crystal  symmetry  system  measured  method  calculated VBM–CBM gap [eV]
vacancy-ordered double perovskite Rb2TeBr6  Fm-3m  -  optical gap = 2.07 eV (powder, UV-visible absorption edge)  SCAN  2.04
trigonal TaNbW2Co8  P3m1  uniaxially strained by -3% along [1-100]  -  HSE06  0.00